crystal	space group	theory	remark	result	experiment
titanium triselenide	Cmcm, no. 63	LDA	-	volume per atom 20.5 Å³/atom	-
CrRh$_6$Ru	P4/mmm, no. 123	MS-PBEl	-	computed bandgap energy 0.00 eV	-
Sr$_2$RuAlO$_6$	Fm$\bar{3}$m, no. 225	PBEsol	not the ground state	formation energy per atom -2.43 eV/atom	-
rock-salt barium monosulfide	-	PBEsol	without LO-TO splitting	top zone-centre optical mode 147 cm-1	highest zone-centre phonon = 150 cm⁻¹ (infrared reflection TO mode)